1. Cu3 Gd2 P4 [Ibam]: PBE+U enthalpy of formation -0.7 eV per atom
2. Hf2ZrO6 [P-3m1], at 10 GPa: HSE06@PBE calculated smallest valence-to-conduction band gap at the same k-point 5.747 eV
3. Ca1 O6 Pb1 Ti2 [Imm2]: rSCAN calculated bandgap energy 2.1 eV
4. In1 La1 Sb1 [I4$_{1}$md]: LDA+SOC N(E) within ~0.2 eV of E$_{F}$ 0.462 states/eV per atom
5. Ag4 As1 Sb1 [P4mm], -1.5% uniaxial strain parallel to [100]: DFT-PBE unit-cell parameter c 6.794 Å, crystal density 8.538 g/cc, avg. NN distance r$_{NN}$ 2.780 Å, distance from antimony to the closest atom in its first coordination shell 2.756 Å, maximum first-shell bond length around antimony 3.000 Å, average lateral strain 0.618 %
6. Cl4 Na2 Ni1 [I4$_{1}$/amd], moments aligned ferromagnetically: DFT-PBE (remark: doubtful) N(E) within ~0.4 eV of E$_{F}$ 0.504 states/eV per atom, spin polarization near the Fermi level -99.81 %
7. B2 Si1 V5 [I4/mcm], +2% uniaxial strain parallel to [001]: DFT (r2SCAN) N(E) within ~0.4 eV of E$_{F}$ 0.432 states/eV per atom, strain energy per atom 5.128 meV/atom, uniaxial tensile stress (negative in compression) 7.390 GPa
8. Hf1 Nb1 Si4 [F222]: DFT-PBE calculated bandgap energy 0.0 eV
9. Ge1 O8 Sn2 Ti1 [Cmm2], fixed HfSn$_{2}$GeO$_{8}$ cell: DFT-PBE directional harmonic mean hole mass ⟨1/m$_{h}$*⟩⁻¹ 1.671 m_e
10. HfZrTaN3 [P3m1], at 5 GPa: DFT-PBE cell length a 3.182 Å, unit-cell parameter c 15.51 Å, crystal density 12.03 g/cc, avg. NN distance r$_{NN}$ 2.229 Å, distance from hafnium to the closest atom in its first coordination shell 2.227 Å, maximum first-shell bond length around hafnium 2.263 Å
11. MnCr2O4 [I41md]: DFT-PBEsol V/N 10 Å³ per atom [lab value: MnCr2O4 (Fd-3m): volume = 10.72 Å³/atom (diffraction)]
12. Ge1 Ni2 Si1 [Pmc2$_{1}$], -0.5% (010) biaxial strain: DFT (r2SCAN) calculated bandgap energy 0.0 eV
13. Ag2Cd [I4/mmm], +1.5% biaxial strain in the (001) plane, other dimensions held: WC N(E) within ~0.2 eV of E$_{F}$ 0.292 states/eV per atom
14. Bi1 Sb1 [P6$_{3}$mc]: MS2 calculated bandgap energy 0.0 eV
15. Ge1 O4 Zr1 [Pc]: DFT (r2SCAN) (remark: doubtful: it includes the strain energy of another functional's geometry) enthalpy of formation -2.8 eV per atom
16. Cd1 O4 Pb3, 2D slab, both in-plane lattice constants changed by +1.6%: DFT-PBEsol calculated bandgap energy 1.5 eV